DFT-PBEsol gives K3Zn2F7 (I4/mmm) a V/N of 14.5 Å^3/atom. Experiment gives K3Zn2F7 (I4/mmm) a volume of 14.60 Å³/atom (diffraction).
r2SCANh predicts that In4AlP4As (Imm2) (+3% biaxial strain in the (010) plane) has a V/N of 26.0 Å^3/atom.
HISS gives MnCr2Se4 (P-1) ((001) in-plane biaxial strain of -2%) (remark: doubtful) a V/N of 20.2 Å^3/atom.
DFT (LDA) gives ZrNiZnAl (P-3m1) a V/N of 14.9 Å^3/atom.
SevenNet-l3i5 (machine-learned potential) gives Mg4ScAg3 (Im-3m) a V/N of 19.3 Å^3/atom.
EAM (force field) predicts that W3Fe5 (P4/mmm) (under 3 GPa) has a V/N of 12.8 Å^3/atom.
DFT-PBEsol gives Mo2IrNiCu2Al2 (P-4m2) a V/N of 13.3 Å^3/atom.
DFT (r2SCAN) gives Cu2PS4 (I-42m) ((001) in-plane biaxial strain of -1.2%) a V/N of 19.3 Å^3/atom.
DFT-PBEsol gives RbHS (rubidium hydrosulfide) (Cmcm) (under 3 GPa) a V/N of 20.8 Å^3/atom.
PET-OMAD-S (machine-learned potential) predicts that HgCdSTe (P3m1) has a V/N of 29.5 Å^3/atom.
hybrid DFT (HSE06) predicts that Pb2AlTaO6 (Fm-3m) ((001) in-plane biaxial strain of -1%) has a V/N of 11.9 Å^3/atom.
rVV10 predicts that PdTeSe (P21/c) has a V/N of 23.9 Å^3/atom.
PBEsol+D3 predicts that AgZn2I5 (P1) (under 3 GPa) has a V/N of 28.7 Å^3/atom.
DFT (r2SCAN) predicts that Au3Zn2 (I4/mmm) has a V/N of 16.0 Å^3/atom.
DFT-PBEsol gives TaNbPt10 (C2/m) a V/N of 15.3 Å^3/atom.
r2SCAN+D3(BJ) predicts that W4S3Se5 (P3m1) ((0001) in-plane biaxial strain of -2.4%) has a V/N of 18.8 Å^3/atom.